| Compound | Symmetry | Case | Method | Formation energy [eV per atom] | observed |
|---|---|---|---|---|---|
| calcium scandium oxide | Fd-3m | - | r2SCAN+rVV10 | -3.73 | - |
| La4Ga3Ge | Pmm2 | - | r²SCAN | -0.78 | - |
| rhombohedral perovskite lanthanum gallium oxide | - | - | r2SCAN+rVV10 | -3.04 | - |
| BiZr4Te3 | Pmmn | - | r2SCAN+D4 | -0.90 | - |
| SrAg | Pnma | - | r²SCAN | -0.29 | - |
| Y(NO3)3 | P21/c | - | r2SCAN+rVV10 | -1.08 | - |
| Cu3GaS4 | I-42m | - | r²SCAN | -0.51 | - |
| Ba6La2Fe4O15 | Cc | - | r2SCAN+U | -2.73 | - |
| ScMoO4 | Pbcn | - | r2SCAN0 | -2.83 | - |
| AgBiCl4 | C2/c | - | r²SCAN | -0.98 | - |
| silicon monotelluride | C2/m | - | r2SCAN+rVV10 | 0.04 | - |
| LaGd3Ta12O36 | Cm | - | r²SCAN | -3.30 | - |
| Y6MoO12 | R-3 | - | r²SCAN | -3.56 | - |
| Ni2FeSe4 | C2/m | - | r²SCAN | -0.34 | - |
| Ca2RuGe2 | C2/m | - | r²SCAN | -0.63 | - |
| ReGa2 | Fddd | - | r²SCAN | -0.02 | - |
| Sm2InTe | Cmcm | - | r2SCAN+rVV10 | -1.18 | - |
| Ba4Pt3O9 | P1 | - | HSE | -1.77 | - |
| Mg4Rh7Ge6 | Im-3m | - | r²SCAN | -0.59 | - |
| Cu3SbS4 | P-43m | - | r²SCAN | -0.31 | Cu3SbS4 (I-42m): formation enthalpy = -248 kJ/mol (powder, 298 K, EMF) |
| PbSn3Te4 | Pm-3m | - | r2SCAN+rVV10 | -0.33 | - |
| Sr6ZrO8 | Fm-3m | - | r²SCAN | -3.16 | - |
| CdGaAsS | Pca21 | - | r2SCAN+rVV10 | -0.59 | - |
| AuIn31Te16Se32 | P1 | spin-restricted | r2SCAN+rVV10 | -0.54 | - |